First-principles data

PBEsol gives a neutral vacant S site (Va_{S}) (site 1 of 3) in monoclinic VBa2S4 (P21/m) (28-atom supercell, referenced to the pure elements) a formation enthalpy of 3.52 eV.
HSE06 predicts that the (100) surface of Ti2Nb5Mo (I4/mmm) (6.8 Å film) has a workfunction of 4.72 eV.
BEEF-vdW gives a Ni substitutional on S (NiS) in beta-gallium(II) sulfide (1/16 substitution) a calculated widest gap in the density of states around EF of 1.017 eV and a calculated ε(lowest unoccupied) − ε(highest occupied) of 1.017 eV. Experiment gives undoped GaS (P63/mmc) a band gap of 2.5 eV.
HSE06+D3(BJ) gives monoclinic ordered Hf0.75Zr0.25STe (Pm) a mean density of states in a window of roughly ±0.4 eV centred on EF of 0.101 states/eV per atom.
HSE06 predicts that a neutral vacant O site (VO) (next to 2 Be) in monoclinic BeCs2O2 (C2/m) (30-atom supercell, referenced to the pure elements) (remark: doubtful: it includes the strain energy of another functional's geometry) has a formation enthalpy of 5.88 eV.
r²SCAN predicts that orthorhombic Y8O5N (C222) has a mean density of states in a window of roughly ±0.4 eV centred on EF of 0.551 states/eV per atom and a ΔH_mix relative to Y4N3 (I4/mmm) and Y4O3 (I4/mmm) of -12.89 meV atom⁻¹.
r2SCAN+D3(BJ) gives a B substitutional on Ga (BGa) (site 2 of 3) in tetragonal Ga5In2Sb7 (I-4m2) (1/10 substitution) (remark: doubtful: it includes the strain energy of another functional's geometry) an energy of substitution of 1.93 eV.
r²SCAN gives tetragonal Zn4Cu4Li (I4/mmm) a formation energy from the elements of -0.10 eV atom⁻¹.
r²SCAN predicts that a (110) slab of tetragonal NbHf2CN2 (I4mm) (11.2-Å-thick slab) has a workfunction of 2.73 eV.
r²SCAN gives a Si substitutional on Ga (SiGa) (next to 12 Ga) in cubic Ga7Ag (Fm-3m) (1/28 substitution) (remark: doubtful) a mean density of states in a window of roughly ±0.4 eV centred on EF of 0.368 states/eV per atom.
HISS predicts that a (010) slab of monoclinic ordered In0.5Ga0.5P (Cm) (4.0-Å-thick slab) has a calculated direct gap Eg,dir of 3.088 eV. In experiments on bulk In0.5Ga0.5P (alloy, F-43m), the band gap is 1.85 eV (direct).
HSE06 gives cubic Mn5Ge3 (Im-3m) a magnetization M of 2.05 μB/atom. In experiments on MnGe0.6 (alloy, P63/mcm), the saturation moment per atom is 1.762 μB (2 K, magnetization isotherm).
rVV10 predicts that As substituting for Se (site 8 of 9) in VPt4SSe9 (P3m1) (1 in 27) (remark: doubtful: the cells may differ in a second way, such as a distortion that only some of them made, so their differences needn't come from the stated change) has a mean density of states in a window of roughly ±0.4 eV centred on EF of 0.388 states/eV per atom, a spin polarization near the Fermi level of 41.37 %, a total magnetic moment per cell of 4.052 Bohr magnetons and a largest local spin magnetic moment μ_spin of 1.503 Bohr magnetons.
HSE06 predicts that a neutral Ba-on-Sr antisite in BaSrZn2 (R3m) (28-atom cell, from the pure elements) (remark: doubtful: it includes the strain energy of another functional's geometry) has a formation enthalpy of 0.02 eV.
PBEsol predicts that hexagonal CrHfP (P-62m) has a mean density of states in a window of roughly ±0.2 eV centred on EF of 0.591 states/eV per atom, a Voigt–Reuss–Hill shear modulus of 131.2 GPa, a Young's modulus (Voigt–Reuss–Hill average) of 327.2 GPa, an elastic stiffness c11 of 368.0 GPa, an elastic stiffness c12 of 137.1 GPa and an elastic stiffness c13 of 145.3 GPa.
HSE06 gives a neutral Al antisite on the As site (AlAs) in rhombohedral ordered Al0.75Ga0.25Sb0.75As0.25 (R3m) (32-atom simulation cell) (remark: doubtful) a total magnetic moment per cell of 2 Bohr magnetons.
HSE06 gives Mg2Zn3SSe4 (R3m) a calculated widest gap in the density of states around EF of 2.694 eV and a calculated ε(lowest unoccupied) − ε(highest occupied) of 2.694 eV.
r²SCAN gives Si substituting for C in Ti4C2PSe (P-6m2) (1 in 8) a mean density of states in a window of roughly ±0.4 eV centred on EF of 0.418 states/eV per atom.
HSE06 predicts that a Mn substitutional on Ti (MnTi) (site 3 of 4) in trigonal Ti2WC2Si (P3m1) (1/16 substitution) (remark: doubtful: the cells may differ in a second way, such as a distortion that only some of them made, so their differences needn't come from the stated change) has a mean density of states in a window of roughly ±0.4 eV centred on EF of 0.288 states/eV per atom.
r²SCAN gives monoclinic Al2Zn4Sc3 (C2/m) a mean density of states in a window of roughly ±0.2 eV centred on EF of 0.618 states/eV per atom.
PBEsol gives monoclinic Ni4Co2Mn (Cm) a V/N of 10.4 A^3/atom.
PBEsol gives a neutral Y interstitial (Y_{i}) in orthorhombic SnAu5Y6 (Cmmm) (36-atom simulation cell) a mean density of states in a window of roughly ±0.4 eV centred on EF of 0.718 states/eV per atom.
MACE-MPA-0+D3(BJ) (machine-learned potential) predicts that CuC2N3 (Cmcm) has a formation energy from the elements of 0.27 eV atom⁻¹.
HSE06 predicts that a (311) slab of silver (9.8-Å-thick slab) (remark: doubtful: it includes the strain energy of another functional's geometry) has a surface energy σ of 0.88 J m⁻². As measured, Ag (Fm-3m) has a mean surface energy of 1.13 J/m².
rVV10 predicts that monoclinic Sn3TaSSe7 (Pm) has a formation energy from the elements of -0.43 eV atom⁻¹.
PBEsol predicts that a (11-20) slab of rhombohedral Ni2FeMn (R3m) (3.7-Å-thick slab) has a workfunction of 4.25 eV.
HSE06 gives a (100) slab of tetragonal Mo2MgSi2 (P4/mbm) (9.9-Å-thick slab) a workfunction of 4.17 eV.
r2SCAN+D3(BJ) gives monoclinic Sn2VTi2S10 (C2/m) a largest local spin magnetic moment μ_spin of 1.062 Bohr magnetons.
N12 gives a (001) slab of monoclinic CrWV3 (C2/m) (5.8-Å-thick slab) a workfunction of 3.50 eV.
PBEsol+SOC predicts that a (0001) slab of rhombohedral polonium (R-3m) (12.6-Å-thick slab) (remark: doubtful) has a mean density of states in a window of roughly ±0.2 eV centred on EF of 0.808 states/eV per atom.
PBEsol predicts that a (001) slab of tetragonal AgAu2 (I4/mmm) (18.4-Å-thick slab) has a surface energy σ of 1.07 J m⁻².
HSE06 gives a (11-20) slab of trigonal ordered K0.5Na0.5CuTe (P-3m1) (11.0-Å-thick slab) a surface energy σ of 0.37 J m⁻².